Simulation summary

Within PBE, MgZn4S5 in R3m (-1.5% biaxial strain in the (0001) plane) is found to have a volume of 20.3 A^3/atom.

Within PET-OMat-S (machine-learned potential), rhombohedral FeRuTi$_2$O$_6$ in R3, #146 is found to have a volume of 10.6 A^3/atom.

Within optB88-vdW, monoclinic NiPt$_3$GeSi$_3$ in Pm, #6 is found to have a volume of 15.3 A^3/atom.

Within PET-OMAD-S (machine-learned potential), tetragonal Ga$_2$PSb in P$\bar{4}$m2, #115 is found to have a volume of 24.0 A^3/atom.

Within PET-OMat-S (machine-learned potential), monoclinic NbHf$_2$TiC$_4$ in C2/m, #12 ((100)-plane biaxial strain: +0.8%) is found to have a volume of 11.8 A^3/atom.

Within PBE, Sn2HfGeN4 in Cm (+0.75% uniaxial strain along [100]) is found to have a volume of 15.9 A^3/atom.

orthorhombic Al$_4$Mn$_2$O$_9$ in Pbam, #55 was studied in PBE+U, where its volume equals 12.2 A^3/atom.

Within SevenNet-0 (machine-learned potential), monoclinic TiHfO$_4$ in P2$_1$/c, #14 is found to have a volume of 11.7 A^3/atom.

Bi2RuFeO6 in Pmm2 (+0.5% biaxial strain in the (100) plane) was studied in rev-vdW-DF2 (remark: doubtful), where its volume equals 13.4 A^3/atom.

cubic Cs$_2$SeBr$_6$ in Fm$\bar{3}$m, #225 ((001)-plane biaxial strain: -1%) was studied in PBEsol, where its volume equals 33.4 A^3/atom.

trigonal Mg$_2$CaSb$_2$ in P$\bar{3}$m1, #164 ((0001)-plane biaxial strain: -1.5%) was studied in PET-OMAD-S+D3(BJ) (machine-learned potential), where its volume equals 25.8 A^3/atom. Measurements on unstrained Mg2CaSb2 (P-3m1) find a volume of 28.51 Å³/atom (diffraction).

monoclinic Sn$_4$CuAu$_3$ in C2/m, #12 ((001)-plane biaxial strain: -1%) was studied in optB88-vdW, where its volume equals 22.7 A^3/atom.

Within rev-vdW-DF2, hexagonal NbFeSe$_4$ in P$\bar{6}$m2, #187 is found to have a volume of 20.3 A^3/atom.

Within rev-vdW-DF2, cubic perovskite MoBaO$_3$ in Pm$\bar{3}$m, #221 ((110)-plane biaxial strain: -1%) is found to have a volume of 13.1 A^3/atom.

Within PET-OMat-S (machine-learned potential), KEuAu2As2 in P-3m1 is found to have a volume of 26.2 A^3/atom.

delta-GaSe in P6$_3$mc, #186 was studied in PBE+D3, where its volume equals 25.2 A^3/atom. Measurements on GaSe (P63mc) find a volume of 24.41 Å³/atom (diffraction).

tetragonal HgBr$_2$ in P4$_2$/nmc, #137 ((001)-plane biaxial strain: -3%) was studied in LDA, where its volume equals 30.1 A^3/atom. Experimentally, unstrained HgBr2 (Cmc21) has a volume of 32.73 Å³/atom (diffraction).

Within MACE-MPA-0 (machine-learned potential), cubic GaLi in Fd$\bar{3}$m, #227 is found to have a volume of 15.2 A^3/atom. Measurements on it find a volume of 14.67 Å³/atom (diffraction).

Within PBE, tetragonal NbFePb$_2$O$_6$ in P4/mmm, #123 is found to have a volume of 13.0 A^3/atom.

CuCd2GaTe4 in Cm was studied in PBE, where its volume equals 32.0 A^3/atom.

monoclinic SnSi$_3$O$_8$ in C2, #5 (uniaxial strain ε = +1.5% along [010]) was studied in rigid-ion Morse (force field), where its volume equals 15.0 A^3/atom.

Within PBE+U, orthorhombic VLuCaO$_4$ in Aem2, #39 is found to have a volume of 12.4 A^3/atom.

Within GFN1-xTB (tight binding), monoclinic Ge$_3$Si$_5$ in Cm, #8 (uniaxial strain ε = -0.75% along [100]) is found to have a volume of 22.7 A^3/atom.

monoclinic Nb$_2$O$_2$F$_3$ in C2/c, #15 was studied in PBE, where its volume equals 13.1 A^3/atom. In the lab, it shows a volume of 12.79 Å³/atom (296 K, diffraction).